tetragonal LaW2SiGeC in P4mm by PET-OMat-S (machine-learned potential) (remark: without LO-TO splitting) → ω_max(Γ) 562 cm^-1
NaAgBaCrV2O8 in P3m1 by r²SCAN → mean density of states in a window of roughly ±0.4 eV centred on EF 0.314 states/eV per atom, spin polarization near the Fermi level 75.90 %, largest single-site spin moment (m_max) 3.139 μB
hexagonal Y3RhPd2Ga3 in P-62m by r²SCAN → average volume per atom 19.4 Å³ per atom
orthorhombic SrPbPCl in Pmm2 by rVV10 → volumetric mass density 3.861 g/cm³, average distance from each atom to its closest neighbor 2.780 Å, lattice constant a 4.226 Å, b-axis lattice constant 5.118 Å, unit cell dimension c 7.184 Å, mean distance between the chlorine site and the 2 closest atoms 2.821 Å
Cs2KYBr6 in P4/mmm, P4/mmm order with 33% unlike pairs by GGA-PBEsol → total-energy difference E − E(ordered Fm-3m) 92.27 meV per atom
tetragonal PbCdTeSe in P4/mmm by PET-OMat-S (machine-learned potential) → elastic constant C44 14.99 GPa, Poisson's ratio (Hill) 0.281, polycrystalline P-wave velocity 3.100 km s⁻¹, vt (polycrystal) 1.712 km s⁻¹, Debye temperature ΘD from the average sound velocity 182.8 K
trigonal Ca2MnI6 in P-31m, P = 1 GPa by r²SCAN+rVV10 → average volume per atom 36.3 Å³ per atom
monoclinic C4OS5 in Pc by rVV10 → average volume per atom 17.9 Å³ per atom [measured: volume = 18.66 Å³/atom (294 K, diffraction)]